DFT results

compound & space group & system & experiment & method & remark & result \\
\hline
NaHF$_{2}$ & R$\bar{3}$m, #166 & Pt-on-Na substitution (Pt$_\text{Na}$), 1 in 8 & - & GGA-PBEsol & - & cell spin magnetic moment 1 μB; largest on-site spin moment 0.710 μB \\
HfRu & - & (110) thin film, about 9 Å thick, with Ti for the outermost Hf & - & vdW-DF-cx & - & work function φ 4.6 eV \\
tetragonal Fe$_{2}$B(1 0 1) surface & I4/mcm, #140 & 8.0 Å film & - & GGA-PBE & - & net spin moment 1.3 μ_B/atom \\
TiHfCN & R3m, #160 & S-on-C substitution (S$_\text{C}$), 1 in 7 & - & LDA & - & D(E) averaged from about 0.4 eV below to about 0.4 eV above E$_{F}$ 0.302 states/eV per atom \\
ZrTiNbN$_{3}$ & Imm2, #44 & neutral Nb monovacancy (V$_\text{Nb}$), 30-atom cell & - & r²SCAN & - & mean outward displacement of first-shell atoms from the defect site 0.087 Å; largest displacement of a host atom 0.159 Å \\
Cu$_{6}$HfFeSb$_{4}$ & I4mm, #107 & - & - & MACE-MPA-0 (machine-learned potential) & - & heat of formation 0.1 eV per atom \\
CdSe & - & (110) thin film, about 9 Å thick & - & LDA & - & IP 5.9 eV \\
HfTiS2Se2 & Pm & sheet, 3 layers & - & PBE+D3(BJ) & - & work function φ 5.4 eV \\
BaSi(1 0 0) surface & Cmcm, #63 & 7.4 Å film & - & r²SCAN & - & surface energy γ 0.9 J/m² \\
RbBa2PCl2 & P-6m2 & (11-20) surface, 6.7 Å film & - & GGA-PBEsol & - & electron affinity 2.0 eV \\
SiGe$_{2}$N$_{4}$(0 1 0) surface & P2$_{1}$/m, #11 & 7.6 Å film & - & optB86b-vdW & doubtful: it includes the strain energy of another functional's geometry & surface energy γ 2.5 J/m² \\
MnP-type PdSi & - & - & volume 14.51 Å³/atom (diffraction) & WC & - & volume 15 Å^3/atom \\
NaSi$_{2}$N$_{3}$ & Cm, #8 & neutral N monovacancy (V$_\text{N}$) (5-fold site), 36-atom cell, from the pure elements & - & PET-OMat-S (machine-learned potential) & - & E$_{f}$ 4.1 eV \\
ilmenite NiTiO3 & R-3 & (0001) surface, 18.4 Å film & - & PBEsol+U & - & calculated bandgap 1.2 eV \\
La$_{4}$Y$_{2}$O$_{9}$ & C2/m, #12 & - & - & GGA-PBE & - & lattice parameter a 13.91 Å; b 3.867 Å; length of lattice vector c 9.045 Å; ρ 6.155 g cm⁻³; mean nearest-neighbour (NN) spacing 2.329 Å; interaxial angle β in the conventional cell 103.4 degrees \\
RbLiCu$_{2}$Te$_{2}$ & P$\bar{3}$m1, #164 & neutral antisite Te on the Cu sublattice (Te$_\text{Cu}$), 24-atom cell, from the pure elements & - & PBE+D3(BJ) & doubtful: it includes the strain energy of another functional's geometry & E$_{f}$ 1.1 eV \\
Zn6S2Se3Te & Pm & - & - & r²SCAN & - & electron band mass 0.15 mₑ \\
GeGa2Te4 & R3m & - & - & SevenNet-l3i5 (machine-learned potential) & doubtful: it includes the strain energy of another functional's geometry & heat of formation -0.2 eV per atom \\
Ba$_{2}$TiRuO$_{6}$ & P4/mmm, #123 & - & - & MACE-MPA-0 (machine-learned potential) & - & heat of formation -2.6 eV per atom \\
β-Y$_{2}$Si$_{2}$O$_{7}$(1 1 0) surface & - & 5.4 Å film & - & r2SCAN+rVV10 & - & IP 6.3 eV \\
Al$_{4}$P$_{2}$AsSb(11$\bar{2}$0) surface & R3m, #160 & 10.0 Å film & - & PET-OMAD-S (machine-learned potential) & - & surface energy γ 0.7 J/m² \\
HfNF(0 0 1) surface & P$\bar{1}$, #2 & 15.9 Å film & - & GGA-PBE & - & calculated bandgap 2.0 eV \\
TaNbN$_{2}$ & P$\bar{6}$m2, #187 & neutral B interstitial (B$_\text{i}$), 36-atom cell, from the pure elements & - & vdW-DF2 & doubtful: it includes the strain energy of another functional's geometry & E$_{f}$ 6.5 eV \\
TaMo$_{7}$N$_{8}$ & P3m1, #156 & - & - & GGA-PBE & - & D(E) averaged from about 0.4 eV below to about 0.4 eV above E$_{F}$ 0.454 states/eV per atom \\
Ba$_{2}$ZrTiO$_{6}$ & P4mm, #99 & - & - & SevenNet-0 (machine-learned potential) & - & heat of formation -3.2 eV per atom \\
TaN & - & (11$\bar{2}$0) thin film, about 7 Å thick, with Mo for the outermost Ta & - & HSEsol & - & net spin moment 0.2 μ_B/atom \\
W3SiGe5 & Fmm2 & (010) surface, 7.1 Å film & - & GGA-PBE & - & surface energy γ 1.6 J/m² \\
Mn$_{2}$CoPd(1 1 0) surface & P4/mmm, #123 & 6.2 Å film & - & GGA-PBEsol & - & surface energy γ 2.2 J/m² \\
Cu3Au-type MnNi$_{3}$ & - & Al-on-Ni substitution (Al$_\text{Ni}$), 8.33% Al & - & GGA-PBEsol & - & lattice parameter a 3.527 Å; average of the 12 shortest interatomic distances from the doping site 2.514 Å; change in average atomic volume 1.896 % \\
MoSeS & P$\bar{3}$m1, #164 & Sb-on-Se substitution (Sb$_\text{Se}$) (site 1 of 2), 8.33% Sb & - & r²SCAN & doubtful: the moment doesn't fit the electron count, so bands are partly filled on this k-mesh & cell spin magnetic moment 0.647 μB; largest on-site spin moment 0.116 μB \\
ZnTe & F-43m & (110) surface, 8.7 Å film & bulk ZnTe (cubic, F-43m): band gap 2.26 eV (300 K) & HSE & - & calculated bandgap 2.6 eV \\
In$_{2}$GaPAs$_{2}$ & P1, #1 & neutral Ga monovacancy (V$_\text{Ga}$) (next to 4 As), 24-atom cell, from the pure elements & - & MACE-MPA-0 (machine-learned potential) & - & E$_{f}$ 2.3 eV \\